Within DFT (r2SCAN), GdBiO₃ (gadolinium bismuth oxide) in R3̄ is found to have a ΔH_f of -2.45 eV atom⁻¹.
Within r²SCAN+DMFT at 600 K with a fixed double counting, paramagnetic, Mo₂Ga₂C (molybdenum gallium carbide) in P6₃/mmc is found to have an E_g (DMFT, paramagnetic) of 0.0 eV, a DMFT mass renormalization of 1.10, a DMFT Sommerfeld coefficient C_el/T per formula unit of 4.7 mJ/(mol K²), an equal-time local moment from DMFT of 1.74 μB and a long-time μ_loc (DMFT) of 0.09 μB. Measurements on Mo2Ga2C (P63/mmc) find a band gap of 0 eV (metallic, no gap).
Within DFT (r2SCAN), Mn₃SnGe₂ (manganese tin germanide) in P6/mmm is found to have a bulk modulus B_0 of 70 GPa.
Within PBEsol+DMFT at 600 K, monoclinic Ba₂CoSi₂O₇ is found to have a magnetic-ion share of the DOS at whichever edge of that gap has the smaller share of 74 %.
Rb₂Mn(HPO₄)(H₂PO₄)F₂ in P2₁ was studied in the RPA on the spins' coupling (on r²SCAN+U's orbitals) (remark: too small to rank the orders), where its RPA ferromagnetic stabilization energy equals 0.0 meV per magnetic atom.
CuV₄O₁₁ (copper vanadium oxide) in Cm was studied in hybrid DFT (HSE06), where its theoretical energy gap equals 2.84 eV.
(C4H4N2)(C2I2) in P-1 was studied in r²SCAN+rVV10, where its magnetization M equals 0.00 μ_B/atom.
The (012) facet of Hf₂BeSi (hafnium beryllium silicide) in P2₁/m was studied in DFT (r2SCAN), where its work function equals 4.28 eV.
The (001) facet of RbNaZn₃O₄ (rubidium sodium zinc oxide) in Cm was studied in DFT (r2SCAN) (remark: may be polar), where its surface energy γ equals 1.08 J m⁻².
ZnSn(BO₃)₂ in R3̄ was studied in DFT (r2SCAN), where its shear modulus μ equals 77 GPa and its E-modulus equals 202 GPa.
Li₂CuO₂ (lithium copper oxide) in Immm was studied in r²SCAN+U, where its magnetization M equals 0.00 μ_B/atom. In the lab, it shows a saturation moment per atom of 0.198 μB (single crystal, in a saturating field, 1.45 K, pulsed-field magnetization to 60 T).
Within DFT (r2SCAN), the (011) facet of LiAgO₂ (lithium silver oxide) in P2₁/c is found to have a surface energy γ of 1.23 J m⁻².
Within DFT (r2SCAN), Zr₂CoGe₂ (zirconium cobalt germanide) in C2/m is found to have a magnetization M of 0.00 μ_B/atom.
Within diffusion Monte Carlo on cohesion (with LDA's fixed nodes), B1 KF is found to have a DMC cohesive energy of 3.80 eV atom⁻¹. In the lab, KF (Fm-3m) shows a cohesive energy of 3.81 eV per atom.
beta-Y₂Si₂O₇ in C2/m was studied in diffusion Monte Carlo on cohesion (with LDA's fixed nodes, against r²SCAN), where its DMC correction to E_coh equals 0.08 eV atom⁻¹.
The (101) facet of Bi₄O₇ (bismuth oxide) in P1̄ was studied in r²SCAN+rVV10 (remark: may be polar), where its surface energy γ equals 0.76 J m⁻².
Within DFT (r2SCAN), Pa3Ge in Pm-3m is found to have a magnetization M of 0.00 μ_B/atom.
Within DFT (r2SCAN), the (001) facet of CsLi₂(OH)₃ in P2₁/m is found to have an ionization potential of 4.82 eV.
Within DFT (r2SCAN), ThRuSi₂ (thorium ruthenium silicide) in P2₁/m is found to have a bulk modulus B_0 of 154 GPa.
Fe₁₁Ti₅O₂₄ (iron titanium oxide) in P1 was studied in derived from the RPA on the spins' coupling (on r²SCAN+U's orbitals), where its RPA energy of the ferromagnetic state relative to the most stable antiparallel order equals 95 meV per magnetic atom.
YAlTeO₆ in P3̄1c was studied in hybrid DFT (HSE06), where its theoretical lowest direct bandgap equals 5.81 eV.
The (010) facet of V₈MoTc₂ intermetallic in C2/m was studied in DFT (r2SCAN), where its surface energy γ equals 2.95 J m⁻².
Within r²SCAN+rVV10, the (110) surface of B10F12 in I41/a is found to have a surface energy γ of 0.16 J m⁻².
Within hybrid DFT (HSE06), SrGd₂O₄ (strontium gadolinium oxide) in Pnma is found to have an atomic volume of 15.2 Å³/atom. In experiments on SrGd2O4 (Pnma), the volume is 15.12 Å³/atom (diffraction).